Computed values

With DFT (r2SCAN), we obtain for lithium aluminum oxide [P4/nmm, no. 129] a shear modulus of 103 GPa and a Young's modulus of 251 GPa. With r2SCAN+U, we obtain for CsNaFeO3 [Cmcm] a calculated smallest valence-to-conduction band separation at the same k-point of 0.37 eV. With DFT (r2SCAN), we obtain for AgRuF$_7$ [C2/c, no. 15] a theoretical density of 3.87 g/cc, an E$_{hull}$ (compound itself excluded from the hull) of 9 meV/atom and a cohesive energy of the solid of 3.45 eV/atom. Calculations on Li$_3$Sr$_4$Ag [Im$\bar{3}$m, no. 229] with DFT (PBE) yield a theoretical density of 2.83 g/cc, an E$_{hull}$ (compound itself excluded from the hull) of 49 meV/atom, a cohesive energy of the solid of 1.76 eV/atom and a D(E$_F$) of 1.09 per eV per atom. With r2SCAN+U fit to orders, mean field, we obtain for NaFeO2 [I-42d] (transition: Néel) a mean-field T_N from exchange constants fitted to magnetic orderings of 1145 K. With DFT (r2SCAN), we obtain for WNiIr [Imm2, no. 44] a theoretical density of 17.81 g/cc, a cohesive energy of the solid of 6.78 eV/atom and a D(E$_F$) of 0.62 per eV per atom. Calculations on Tm$_2$CuIn [Fm$\bar{3}$m, no. 225] with DFT (r2SCAN) yield a theoretical density of 9.42 g/cc, an E$_{hull}$ (compound itself excluded from the hull) of 67 meV/atom and a D(E$_F$) of 0.51 per eV per atom. With r2SCAN+U, we obtain for manganese selenite [C2/m, no. 12] a calculated E$_g$ of 3.05 eV. With hybrid DFT (HSE06), we obtain for Ba$_2$LaTaO$_6$ [I4/m, no. 87] a V/N of 16.1 Å³ per atom. With DFT (r2SCAN), we obtain for Zr2CuHg [Fm-3m] an E$_{form}$ of -0.10 eV/atom. With hybrid DFT (HSE06), we obtain for Cu$_2$AlBS$_4$ [Pc, no. 7] a calculated smallest valence-to-conduction band separation at the same k-point of 3.47 eV. Calculations on SrPb$_2$TeO$_6$ [R$\bar{3}$, no. 148] (gap: HSE06, wavelength: 589, thickness: 500) with an independent-particle absorption spectrum (r2SCAN, shifted to HSE06's gap) yield an Abbe's number of 23.9. With DFT (r2SCAN), we obtain for Tl-2212 (Tl2212) a V/N of 14.8 Å³ per atom. As measured, it has a volume of 14.52 Å³/atom (diffraction). Calculations on GdPt$_2$Sn [P6$_3$/mmc, no. 194] with DFT (r2SCAN) yield a magnetic moment of 1.80 μ_B/atom. Calculations on AgAlSi$_2$O$_6$ [C2/c, no. 15] with DFT (PBE) yield a calculated E$_g$ of 2.85 eV. With r2SCAN, harmonic, we obtain for CsBa2Nb3O10 [P4/mmm] a lowest optical phonon frequency ω$_{opt}$(Γ) in r2SCAN (< 0 if imaginary) of 44 1/cm, a max. phonon frequency at q = 0 (r2SCAN, without NAC) of 951 1/cm, a DFT (r2SCAN) frequency of the lowest-lying period-doubling lattice mode (imaginary taken as negative) of -60 1/cm, a softest unstable phonon frequency calculated with the r2SCAN functional (negative, or 0 if there is none) of -60 1/cm and a maximum phonon energy ħω_max (r²SCAN) of 951 1/cm.